Within HSE06 hybrid DFT, a (010)-oriented surface of CsK2Br3 (Immm, #71) (d_slab = 3.4 Å) is found to have a calculated energy gap of 5.21 eV.

Within r2SCAN meta-GGA, a (110)-oriented surface of Cs2AgGaCl6 (Fm-3m, #225) (d_slab = 10.8 Å) is found to have a calculated energy gap of 2.11 eV.

The (110) surface of NiAl4 (I4/mmm) (7.8 Å film) was studied in GGA-PBEsol, where its calculated energy gap equals 0.00 eV.

Within r2SCAN meta-GGA, a (100)-oriented surface of Ni2CuAl (I4/mmm, #139) (d_slab = 5.6 Å) is found to have a calculated energy gap of 0.00 eV.

A 2D slab of Sn3S4Se2 (R3, #146) (1L) was studied in HISS, where its calculated energy gap equals 2.33 eV.

ordered Cd0.75Hg0.25S0.5Se0.5 (R3m, #160) was studied in GGA-PBEsol, where its calculated energy gap equals 0.16 eV.

Cd2Au2InSn (P-4m2, #115) was studied in HSE06 hybrid DFT, where its calculated energy gap equals 0.00 eV.

A (100) film of Ta4Mo (about 11 Å thick ({210} on the underlying cubic axes), with Zr for the outermost Ta) was studied in r2SCAN meta-GGA, where its calculated energy gap equals 0.00 eV.

The (100) surface of CdZn2O3 (I-4m2) (9.9 Å film) was studied in HSE06 hybrid DFT, where its calculated energy gap equals 1.99 eV.

A (110)-oriented surface of WRu2Zn (P4/mmm, #123) (d_slab = 6.5 Å) was studied in HISS, where its calculated energy gap equals 0.00 eV.

A (0001)-oriented surface of Ni3AuBi8 (R-3, #148) (d_slab = 3.7 Å) was studied in HSE06 hybrid DFT, where its calculated energy gap equals 0.00 eV.

The (110) surface of CoPtNi2Al2 (P4mm) (6.0 Å film) was studied in PBEsol+DMFT, where its calculated energy gap equals 0.00 eV.

Within HSE06 hybrid DFT, PbSnSSe (R-3m, #166) is found to have a calculated energy gap of 0.23 eV.

Within HISS, a (10-10)-oriented surface of caesium magnesium bromide (CsMgBr3) (P63/mmc, #194) (d_slab = 19.6 Å) is found to have a calculated energy gap of 5.90 eV.

A 2D slab of ordered GaTe0.5S0.5 (P63mc, #186) (2-layer-thick film) was studied in HSE06+D3(BJ), where its calculated energy gap equals 1.26 eV.

Within DFT-LDA, TaNiP (Pnma, #62) is found to have a calculated energy gap of 0.00 eV.

Within GGA-PBEsol, Sc3RhNi2Ge3 (Amm2) is found to have a calculated energy gap of 0.00 eV.

Within HSE03, LaNi4Zn2 (I4/mmm) is found to have a calculated energy gap of 0.00 eV.

A (11-20)-oriented film of Ho2CF2 (roughly 7 Å in thickness, outermost Ho sites occupied by Er) was studied in GGA-PBEsol (remark: doubtful: the gap is so narrow that the bands may be crossed or inverted), where its calculated energy gap equals 0.12 eV.

A (100)-oriented surface of Rh4Zn3Sb (I4/mmm, #139) (d_slab = 10.8 Å) was studied in r2SCAN meta-GGA, where its calculated energy gap equals 0.00 eV.

Within HISS, a 2D slab of ordered MoSe0.5Te1.5 (Cm, #8) (1L) is found to have a calculated energy gap of 1.62 eV.

ordered MgHfSb0.75As0.25 (Amm2, #38) was studied in HSE06 hybrid DFT, where its calculated energy gap equals 0.00 eV.

Within HSE12s, a (10-10)-oriented surface of Cd6S2Se3Te (P31m, #157) (d_slab = 19.3 Å) is found to have a calculated energy gap of 2.12 eV.

A (100)-oriented surface of VPd5 (Cmmm, #65) (d_slab = 3.8 Å) was studied in PBEsol+DMFT, where its calculated energy gap equals 0.00 eV.

Within vdW-DF-C09, a (10-10)-oriented surface of La3CoAl3Sn2 (P-62m, #189) (d_slab = 19.2 Å) is found to have a calculated energy gap of 0.00 eV.

Within GW (G0W0 from PBEsol), a (010)-oriented surface of In2GaP2Sb (Cm, #8) (d_slab = 8.4 Å) is found to have a calculated energy gap of 1.81 eV.

Within HSE06 hybrid DFT, W2IrRh3Al2 (I4mm, #107) is found to have a calculated energy gap of 0.00 eV.

CdGa4P4S (Cm, #8) was studied in SCAN, where its calculated energy gap equals 1.86 eV.

Within HSE06 hybrid DFT, TiFeH (Pmma) is found to have a calculated energy gap of 0.00 eV.

Sn2SiTeSe2S (Cm, #8) was studied in r2SCAN meta-GGA, where its calculated energy gap equals 1.13 eV.

Within TPSSh, gallium(III) antimonide (GaSb) (P42/mnm, #136) is found to have a calculated energy gap of 0.66 eV. When GaSb (zincblende, F-43m) is measured, the band gap is 0.81 eV (4 K).

K4BiSb3S4Se4 (Cm, #8) was studied in r2SCAN meta-GGA, where its calculated energy gap equals 1.12 eV.